## CdHgSSe (P3m1)
GGA-PBEsol results
K0: 55 GPa

## tin diselenide, freestanding sheet
AM05 results
VBM depth below vacuum: 6.04 eV

## ZrTaN2 (P3m1, #156), at 3 GPa
GGA-PBE results
volume: 14.0 Å3/atom

## bixbyite manganese(III) oxide (Ia-3, #206)
GGA-PBEsol results
volume: 10.3 Å3/atom
observed: volume 10.45 Å³/atom (diffraction)

## Au2Ag2PF (P4mm, #99), at 10 GPa
CHGNet 0.3.0 (machine-learned potential) results
volume: 15.9 Å3/atom

## hafnium oxide (Pbcn, #60)
GGA-PBEsol results
volume: 12.0 Å3/atom
observed: HfO2 (P21/c): volume 11.53 Å³/atom (diffraction)

## ordered ZnS0.5Se0.25Te0.25 (P3m1, #156)
SevenNet-0+D3(BJ) (machine-learned potential) results
elastic constant C44: 16.11 GPa
VRH Poisson's ratio: 0.366
longitudinal sound velocity vl (polycrystalline): 4.306 km/s
polycrystalline shear wave velocity: 1.982 km/s
Debye temperature from elastic constants: 235.9 K

## ZrSi3C4 (Pmm2, #25)
rev-vdW-DF2 results
volume: 13.7 Å3/atom

## SnAgCa2 (Amm2, #38), -0.8% [001] uniaxial strain
GGA-PBEsol results
average DOS within approximately ±0.2 eV of the Fermi level: 0.505 states/eV per atom
uniaxial stress (tension positive): -0.460 GPa

## YSc2Al3N6 (C2/m), -1% biaxial strain in the (001) plane
GGA-PBEsol results
cell parameter a: 5.233 angstrom
unit cell dimension b: 9.336 angstrom
lattice parameter c: 5.281 angstrom
mass per unit volume: 4.624 g/cm³
average nearest-neighbor distance: 2.044 angstrom
minimum first-shell distance around Y: 2.272 angstrom

## LaRhGa3 (I4mm)
rev-vdW-DF2 results
formation energy per atom: -0.70 eV atom⁻¹

## high quartz (silica), uniaxial strain ∥ [0001]: +1%, transverse dimensions constant
HSE results
calculated smallest valence-to-conduction band gap at the same k-point: 7.645 eV
observed: unstrained SiO2 (P42/mnm): optical gap 8.75 eV (single crystal, 290 K, optical absorption threshold)

## WNbTe4 (P-6m2, #187)
vdW-DF results
formation energy per atom: -0.19 eV atom⁻¹

## ReTe2 (R3m)
rev-vdW-DF2 results
total density of states (TDOS) at EF: 0.792 states/eV per atom
average Fermi velocity: 2.562 10⁵ m/s

## Si7C (P-43m, #215), +3% [001] uniaxial strain
GFN1-xTB (tight binding) results
average DOS within approximately ±0.2 eV of the Fermi level: 0.152 states/eV per atom
elastic strain energy: 5.475 meV/atom
uniaxial stress (tension positive): 3.056 GPa

## TiAgCo2 (P-6m2, #187)
EAM (force field) results
K0: 134 GPa